## Ta3WCu4Al4 (Cm), neutral Ta vacancy (next to 7 Al, 5 Cu and 4 Ta), 36-atom cell, from the pure elements
DFT-PBEsol results
energy of formation: 3.35 eV

## Rb5AgAs2 (R-3m, #166)
DFT (LDA) results
theoretical largest energy gap near the Fermi level: 0.234 eV
theoretical energy separation between the highest filled and lowest empty states: 0.234 eV

## BaAu (Pnma, #62)
DFT-r2SCAN results
mean atomic volume: 33.5 A^3/atom
experiment: volume 32.83 Å³/atom (diffraction)

## Ti2Co4Al3 (P-3m1), neutral Al vacancy (14-fold site), 36-atom cell, from the pure elements
DFT-r2SCAN results
remark: doubtful
energy of formation: 2.20 eV